When tetragonal LaY₂Au₃ (No. 123) is calculated with r²SCAN, the theoretical band gap with spin-orbit coupling is 0.00 eV.
We ran r²SCAN on Ba3AlSn3 (C2/m) and found that its theoretical band gap with spin-orbit coupling is 0.00 eV.
When tetragonal NiAuGa₂Te₄ (No. 82) is calculated with r2SCAN+rVV10, the theoretical band gap with spin-orbit coupling is 0.00 eV.
We ran HSE on triclinic Ca₄ZrTi₃Ge₄O₂₀ (No. 2) and found that its theoretical band gap with spin-orbit coupling is 4.64 eV.
We ran r²SCAN on HfMn6Al6 (Imm2) and found that its theoretical band gap with spin-orbit coupling is 0.00 eV.
We ran r²SCAN on tetragonal U₃Fe₂C₅ (No. 139) and found that its theoretical band gap with spin-orbit coupling is 0.00 eV.
We ran HSE on monoclinic NiPdTaTe₃ (No. 11) and found that its theoretical band gap with spin-orbit coupling is 0.00 eV.
When Sr2Ir4GaGe3 (P-4m2) is calculated with r²SCAN, the theoretical band gap with spin-orbit coupling is 0.00 eV.
When monoclinic Ta₂NiSe₄S₂ (No. 12) is calculated with r2SCAN+rVV10, the theoretical band gap with spin-orbit coupling is 0.00 eV.
We ran r²SCAN on tetragonal TlPu₂O₂ (No. 139) and found that its theoretical band gap with spin-orbit coupling is 0.00 eV.
Experiment gives PtSn4 (orthorhombic PtSn4 type, Ccce) a band gap of 0 eV (metallic, no gap). When tetragonal PtSn₄ (No. 125) is calculated with r²SCAN, the theoretical band gap with spin-orbit coupling is 0.00 eV.
When monoclinic Hf₅Te₈ (No. 12) is calculated with HSE, the theoretical band gap with spin-orbit coupling is 0.00 eV.